First-principles data

| compound | space group | case | method | result | experimental value |
|---|---|---|---|---|---|
| Ba3ZrTi2O9 | P-3m1 | - | PBEsol | a 5.726 Å; c 7.021 Å | - |
| Zn6S5Te | P3m1, no. 156 | Cu_Zn (site 2 of 6), substitution level 1/18 | PBE | a 3.900 Å; c 19.51 Å; average nearest-neighbor distance at the 4-coordinate dopant site 2.339 Å; change in cell volume per atom -1.272 % | - |
| SnPbSi2O8 | Pm, no. 6 | - | r2SCAN | a 4.446 Å; b lattice parameter 2.989 Å; c 9.307 Å; theoretical density 6.848 g/cc; mean nearest-neighbour (NN) spacing 1.871 Å; mean Pb–neighbor distance (6 nearest neighbors) 2.129 Å | - |
| Ga3P2As | Cm, no. 8 | Hg_Ga (site 6 of 6), dopant: Hg, 16.7% | PBE | a 13.32 Å; b lattice parameter 3.955 Å; c 11.36 Å; average nearest-neighbor distance at the 4-coordinate dopant site 2.549 Å; change in cell volume per atom 3.347 % | - |
| ruthenarsenite (RuAs) | - | - | r2SCAN | a 5.700 Å; b lattice parameter 3.372 Å; c 6.335 Å; theoretical density 9.602 g/cc; mean nearest-neighbour (NN) spacing 2.453 Å; minimum interatomic distance 2.453 Å | a = 5.717, b = 3.338, c = 6.313 Å (powder X-ray diffraction, on the paper's own axes) |
| Nb3Ga2 | P4/mbm, no. 127 | Si_Ga, dopant: Si, 25% | PBEsol | a 6.833 Å; c 3.476 Å; average nearest-neighbor distance at the 9-coordinate dopant site 2.616 Å; change in cell volume per atom -1.278 % | - |
| In2GaAlN4 | Pm, no. 6 | Zn_Al, substitution level 1/4 | PBE | a 5.550 Å; b lattice parameter 3.377 Å; c 5.842 Å; average nearest-neighbor distance at the 4-coordinate dopant site 2.114 Å; change in cell volume per atom 0.838 % | - |
| CuGaS2 | R-3m, no. 166 | - | r2SCAN | a 3.527 Å; c 17.40 Å | - |
| A15 Nb3Sn | Pm-3n, no. 223 | Pb_Sn, substitution level 1/8 | PBEsol | a 5.265 Å; average nearest-neighbor distance at the 12-coordinate dopant site 2.973 Å; change in cell volume per atom 0.358 % | - |
| low cristobalite (SiO2) | - | - | PBEsol | a 5.046 Å; c 7.036 Å | a = 4.96, c = 6.94 Å (α-cristobalite) |
| LaAuSb2 | P4/nmm, no. 129 | - | LDA | a 4.394 Å; c 10.28 Å | a = 4.434, c = 10.472 Å (tetragonal ZrCuSi2 type, powder XRD) |
| Cd5S3Se2 | Cm, no. 8 | Te_Se (site 1 of 2), substitution level 1/6 | PBEsol | a 7.278 Å; b lattice parameter 4.202 Å; c 17.35 Å; average nearest-neighbor distance at the 4-coordinate dopant site 2.745 Å; change in cell volume per atom 1.348 % | - |
| cubic SrTiO3 | Pm-3m, no. 221 | La_Sr, substitution level 1/8 | PBEsol | a 3.897 Å; average nearest-neighbor distance at the 12-coordinate dopant site 2.707 Å; change in cell volume per atom 0.122 % | - |
| NiCu | C2/m | - | PBEsol | a 7.821 Å; b lattice parameter 3.510 Å; c 4.970 Å; theoretical density 9.400 g/cc; mean nearest-neighbour (NN) spacing 2.451 Å; lattice angle β of the conventional cell 108.2 ° | - |
| Ti6IrAu | Pm-3, no. 200 | Cd_Au, substitution level 1/4 | PBEsol | a 5.007 Å; average nearest-neighbor distance at the 12-coordinate dopant site 2.849 Å; change in cell volume per atom 0.768 % | - |
| Fe4Co | C2/m, no. 12 | - | PBEsol | a 11.53 Å; b lattice parameter 3.956 Å; c 2.429 Å; theoretical density 8.545 g/cc; mean nearest-neighbour (NN) spacing 2.416 Å; lattice angle β of the conventional cell 98.02 ° | - |
| ilmenite MgTiO3 | - | P_O, dopant: P, 8.33% | r2SCAN | a 5.151 Å; c 14.70 Å; average nearest-neighbor distance at the 4-coordinate dopant site 2.529 Å; change in cell volume per atom 9.456 % | - |
| Ge3Si5 | R3m, no. 160 | Al_Si (site 4 of 5), substitution level 1/20 | PBE | a 3.952 Å; c 38.82 Å; average nearest-neighbor distance at the 4-coordinate dopant site 2.442 Å; change in cell volume per atom 0.908 % | - |
| Cu2Bi2Al2S3Cl8 | P63/m | Pb substituting for Bi, 1 in 4 | PBE+D3(BJ) | a 6.526 Å; c 23.18 Å; average nearest-neighbor distance at the 3-coordinate dopant site 2.908 Å; change in cell volume per atom 0.425 % | - |
| LiScTe2 | R3m | - | PBEsol | a 4.593 Å; c 21.38 Å; theoretical density 3.917 g/cc; mean nearest-neighbour (NN) spacing 2.707 Å; mean Te–neighbor distance (4 nearest neighbors) 2.776 Å | - |
| Pb2AlTaO6 | P4/mmm, no. 123 | Ru_Ta, substitution level 1/4 | PBE | a 3.963 Å; c 7.925 Å; average nearest-neighbor distance at the 6-coordinate dopant site 1.965 Å; change in cell volume per atom -0.930 % | - |
| Sn5SiGe6 | P31m | C substituting for Ge (site 1 of 3), 1 in 18 | r2SCAN | a 7.278 Å; c 6.928 Å; average nearest-neighbor distance at the 4-coordinate dopant site 2.236 Å; change in cell volume per atom -3.242 % | - |
| InAlCO | P3m1, no. 156 | - | PBEsol | a 3.419 Å; c 5.401 Å | - |
| ε-HfH2 | I4/mmm | W substituting for Hf, 1 in 16 | r2SCAN | a 3.428 Å; c 4.324 Å; average nearest-neighbor distance at the 8-coordinate dopant site 1.939 Å; change in cell volume per atom -1.091 % | - |
| W4S7Se | P3m1 | - | PBE+D3(BJ) | a 3.169 Å; c 24.45 Å | - |
| TlBiS2 | R-3m | - | PBE | a 4.156 Å; c 22.33 Å; theoretical density 7.120 g/cc; mean nearest-neighbour (NN) spacing 2.956 Å; minimum interatomic distance 2.866 Å | a = 4.104, c = 21.872 Å (295 K, diffraction) |
| zinc-blende CdS | - | Se_S, substitution level 1/16 | PBE | a 5.949 Å; average nearest-neighbor distance at the 4-coordinate dopant site 2.662 Å; change in cell volume per atom 0.844 % | - |
| Sr2Sc2CAs2 | P-6m2 | - | r2SCAN | a 4.061 Å; c 12.56 Å | - |
| Ag2Nb2N3F3 | C2, no. 5 | Co_Ag (next to 3 F and 2 N), dopant: Co, 25% | PBEsol | a 9.837 Å; b lattice parameter 5.562 Å; c 5.844 Å; average nearest-neighbor distance at the 5-coordinate dopant site 2.090 Å; change in cell volume per atom 0.572 % | - |
| CaSn | Cmcm | - | LDA | a 4.667 Å; b lattice parameter 11.28 Å; c 4.274 Å; theoretical density 4.686 g/cc; mean nearest-neighbour (NN) spacing 3.019 Å; minimum interatomic distance 2.875 Å | a = 4.81, b = 11.54, c = 4.35 Å (base-centered orthorhombic Cmcm, single crystal, single-crystal X-ray diffraction, on the paper's own axes) |
| ScAl3O6 | R3, no. 146 | Lu_Sc, substitution level 1/4 | r2SCAN | a 4.936 Å; c 13.22 Å; average nearest-neighbor distance at the 6-coordinate dopant site 2.205 Å; change in cell volume per atom 0.891 % | - |
| SnSTe | P3m1, no. 156 | N_S (site 1 of 2), substitution level 1/8 | PBE+D3(BJ) | a 3.815 Å; c 12.08 Å; average nearest-neighbor distance at the 3-coordinate dopant site 2.196 Å; change in cell volume per atom -4.212 % | - |